Experiment gives unstrained Mn3GaN (Pm-3m) a volume of 11.85 Å³/atom (diffraction). PBE gives Mn3GaN in Pm-3m (+1.5% biaxial strain in the (001) plane) a V/N of 11.0 Å^3/atom.
PBEsol gives MoPbLi2Se4 in Pmm2, no. 25 (at p = 2 GPa) a DOS within ~0.2 eV of EF of 0.352 states/eV per atom, a spin polarization around the Fermi energy of 23.72 % and a maximum local spin moment of 1.077 Bohr magnetons.
vdW-DF gives CuRhCo6Ta4 in Cm, no. 8 a DOS within ~0.4 eV of EF of 1.279 states/eV per atom, a spin polarization around the Fermi energy of -7.56 % and a maximum local spin moment of 0.842 Bohr magnetons.
PBEsol predicts that ordered In0.5Al1.5O3 in R3, no. 146 has a total (electronic + ionic) dielectric constant of 11.7.